First-principles data

| formula | symmetry | experimental value | functional | formation energy from the elements [eV per atom] |
|---|---|---|---|---|
| CdGa4As4S | R3m | - | DFT (r2SCAN) | -0.52 |
| TiAsSe | P4/nmm, tetragonal | - | r²SCAN+rVV10 | -0.88 |
| YIr4B4 | P42/n | - | DFT (r2SCAN) | -0.62 |
| AgI | P321, trigonal | AgI (phase not stated): formation enthalpy -62.3 kJ/mol (298 K) | DFT (r2SCAN) | -0.25 |
| La2O3 | R-3c | La2O3 (P-3m1): formation enthalpy -1793 kJ/mol (298 K, combustion calorimetry) | DFT (r2SCAN) | -3.63 |
| Ca3SiO | Pm-3m | - | r²SCAN+rVV10 | -1.67 |
| K2ThSe3 | C2/m, monoclinic | - | DFT (r2SCAN) | -1.87 |
| TaNb4B5 | Cmcm | - | DFT (PBE) | -0.81 |
| β-GeBr4 | - | - | r²SCAN+D4 | -0.68 |
| Ba2SnWO6 | Fm-3m | - | DFT (r2SCAN) | -2.47 |
| SrS3 | Aea2, orthorhombic | - | DFT (PBE) | -1.03 |
| CaPdZnP2 | I-4m2 | - | DFT (r2SCAN) | -0.71 |
| SrSiH2 | P21/m | - | r²SCAN+rVV10 | -0.46 |
| SrTiF6 | R3 | - | PBE0 | -3.76 |
| Ca2MnGe2 | Cmcm, orthorhombic | - | DFT (r2SCAN) | -0.66 |
| SrCo2Ga9 | P6/mmm | - | DFT (r2SCAN) | -0.31 |
| CsPr2CuTe4 | Cmcm, orthorhombic | - | DFT (PBE) | -1.18 |
| ZnGa2GeAs4 | I-4, tetragonal | - | DFT (r2SCAN) | -0.33 |
| Li11Pd2Pt3 | Pm-3m, cubic | - | DFT (r2SCAN) | -0.40 |
| CsCrI3 | C2/c, monoclinic | - | DFT (PBE) | -0.82 |
| Ta2VRe | P4/mmm, tetragonal | - | DFT (r2SCAN) | -0.30 |
| ErIr2Si2 | P4/nmm, tetragonal | - | DFT (PBE) | -1.04 |
| NaFe2As2 | I4/mmm, tetragonal | - | DFT (PBE) | -0.25 |
| Pa3RuPt2P3 | P-6m2, hexagonal | - | DFT (PBEsol) | -1.15 |
| Fe2(NH2)F5 | C2, monoclinic | - | r²SCAN+U | -1.87 |
| CaIr2Be2 | P4/nmm, tetragonal | - | DFT (r2SCAN) | -0.42 |
| ScPtAl | P-62m, hexagonal | - | DFT (r2SCAN) | -1.20 |
| wurtzite GaAs | - | GaAs (F-43m): formation enthalpy -17 kcal/mol (298 K) | DFT (r2SCAN) | -0.44 |
| Li2Mg3Pb2 | Ibam, orthorhombic | - | DFT (r2SCAN) | -0.26 |
| YIr2Ga2 | P4/nmm | - | DFT (PBE) | -0.70 |
| Rb2CdFeF6 | Immm, orthorhombic | - | r²SCAN+U | -2.75 |
| wurtzite CdS | - | formation enthalpy -0.839 eV/atom (greenockite, 298.15 K) | r²SCAN+rVV10 | -0.79 |